Q: What does DFT (r2SCAN) give for Ta4VW2SnS2 (P4/mmm)?
A: The total magnetic moment per atom is 0.00 μB/atom.

Task: estimate the DFT (r2SCAN) result for NdTaO4 (#14).
Answer: εs 39.5
Experiment gives NdTaO4 (M-type fergusonite, I2/a, C2/c) a static permittivity of 18.7 (ceramic, 300 K, infrared reflectivity fit).

Q: What does r2SCAN+U give for SrMoO3 (#12)?
A: The total magnetic moment per atom is 0.00 μB/atom.

Task: estimate the the study of a defect (r2SCAN, against HSE06's band edges) result for the Ni_{i} defect in AlHf2TaO8 (#3).
Answer: E_form (mid-gap Fermi level, growth conditions favoring the defect) 1.16 eV and formation energy of interstitial Ni at mid-gap, referenced to elemental Ni 1.16 eV